CuFeF6 [R32, rhombohedral] / r2SCAN+U / mass density 4.08 g/cc / E_hull (compound itself excluded from the hull) -1 meV atom⁻¹
NiPd4Hg3 [P4/mmm, tetragonal] / r2SCAN / mass density 13.76 g/cc / E_coh 2.96 eV atom⁻¹ / DOS at the Fermi level 0.312 per eV per atom
HgTeS3 [P21] / HSE06 / calculated minimum direct band gap 2.36 eV / calculated SOC-corrected band gap 2.24 eV
CuTe2Cl [P21/c] / r2SCAN / V/N 28.7 A^3/atom [lab value: volume = 27.39 Å³/atom (diffraction)]
Ni5B3 [Cmcm, orthorhombic] / r2SCAN / net spin moment 0.00 μ_B/atom
Ta12CrAl5C6 [P-62m] / PBEsol / ΔEf -0.51 eV atom⁻¹
Sc3MoN5 [P1, triclinic] / r2SCAN / ΔEf -1.46 eV atom⁻¹
AgNi2N4F5 [I4/mmm] / HSE06 / calculated minimum direct band gap 4.08 eV
ZrTi3Mn6Cu2 [P3m1] / r2SCAN / V/N 15.3 A^3/atom
Ag2InSbO6 [Pn-3] / r2SCAN+rVV10 / ΔEf -1.11 eV atom⁻¹
LaSc2Ge3 [C2/m] / r2SCAN / mass density 5.70 g/cc / E_hull (compound itself excluded from the hull) 90 meV atom⁻¹ / E_coh 4.77 eV atom⁻¹ / DOS at the Fermi level 0.56 per eV per atom
ScRe2C2 [P-3m1] / r2SCAN / net spin moment 0.00 μ_B/atom
Ti4CrZn3Ga8 [P4/mmm, tetragonal] / PBEsol / V/N 14.5 A^3/atom
Fe4SnSe3S2 [I4/mmm, tetragonal] / r2SCAN+rVV10 / mass density 5.04 g/cc / E_hull (compound itself excluded from the hull) 70 meV atom⁻¹ / E_coh 4.13 eV atom⁻¹ / DOS at the Fermi level 0.27 per eV per atom
AlTiSe3 [P63/mmc, hexagonal] / r2SCAN+rVV10 (remark: the magnetic order is undecided) / largest site-resolved magnetic moment 0.78 Bohr magnetons / μ_0M_s 0.10 T / absolute spin polarisation at the Fermi level 79 % / ferromagnetic stabilization energy relative to the lowest competing magnetic order 0.0 meV per magnetic atom
CdAlSbSe [Pca21, orthorhombic], light: sun, lifetime: 1, gap: HSE06, bands: semilocal / a photovoltaic cell's simulation (drift-diffusion, with HSE06's gap and AMSET on r2SCAN's bands) / solar cell efficiency 18.4 % / open-circuit photovoltage under sunlight 0.98 V / Isc per watt of incident sunlight 230 mA/W / FF under sunlight 81 %
LiMn4Ir2Pt4Cu [P4/mmm] / r2SCAN / K0 175 GPa
Mn4B6O12Te [I-43m, cubic], (310) facet / r2SCAN+U / surface energy per unit area 0.85 J/m^2
Fe2F5 [P-1, triclinic] / r2SCAN+U / K0 44 GPa
Co4AgZn5 [P4/mmm, tetragonal] / PBEsol / shear elastic modulus 49 GPa / Young's modulus 133 GPa
Y2NiSiO6 [Pnma, orthorhombic] / r2SCAN+U / largest site-resolved magnetic moment 1.65 Bohr magnetons / μ_0M_s 0.00 T / ferromagnetic stabilization energy relative to the lowest competing magnetic order -6 meV per magnetic atom
AgBiI [P-3m1, trigonal] / optB86b-vdW / V/N 37.0 A^3/atom
Li2TcCl6 [P-31m, trigonal] / r2SCAN / largest site-resolved magnetic moment 2.02 Bohr magnetons / μ_0M_s 0.00 T / ferromagnetic stabilization energy relative to the lowest competing magnetic order -17 meV per magnetic atom
Cu2As [Fm-3m, cubic], spin-unpolarized / r2SCAN+rVV10 / V/N 14.9 A^3/atom [lab value: Cu2As (P4/nmm): volume = 14.21 Å³/atom (diffraction)]
CuAuSe [Pnma, orthorhombic] / r2SCAN+rVV10 / ΔEf -0.05 eV atom⁻¹
Mg2SiO4 (magnesium orthosilicate) [Fd-3m, cubic] / derived from diffusion Monte Carlo on cohesion (with LDA's fixed nodes) and from the RPA on formation and cohesion (on r2SCAN's orbitals) / RPA underestimation of the cohesive energy 0.21 eV atom⁻¹
GaNbO3 [R-3, rhombohedral] / r2SCAN / net spin moment 0.00 μ_B/atom
SrLa [P-3, trigonal] / r2SCAN / mass density 3.95 g/cc / E_coh 2.87 eV atom⁻¹ / DOS at the Fermi level 0.79 per eV per atom
La3Sn [Pm-3m, cubic] / r2SCAN (remark: the magnetic order is undecided) / largest site-resolved magnetic moment 0.18 Bohr magnetons / μ_0M_s 0.07 T / absolute spin polarisation at the Fermi level 8 % / ferromagnetic stabilization energy relative to the lowest competing magnetic order 2 meV per magnetic atom
FeAlVO5 [C2/c, monoclinic] / r2SCAN+U (remark: not an altermagnet) / spin polarisation of the current along its most favourable direction 0.00 % / maximal altermagnetic spin-splitting energy 0.00 eV / average altermagnetic spin splitting 0.000 eV
MnInO2(BO3) [P21/c, monoclinic] / r2SCAN+U / mass density 5.41 g/cc / E_hull (compound itself excluded from the hull) 30 meV atom⁻¹
Cu4Co5Se8 [P4/mmm] / r2SCAN (remark: the magnetic order is undecided) / net spin moment 0.12 μ_B/atom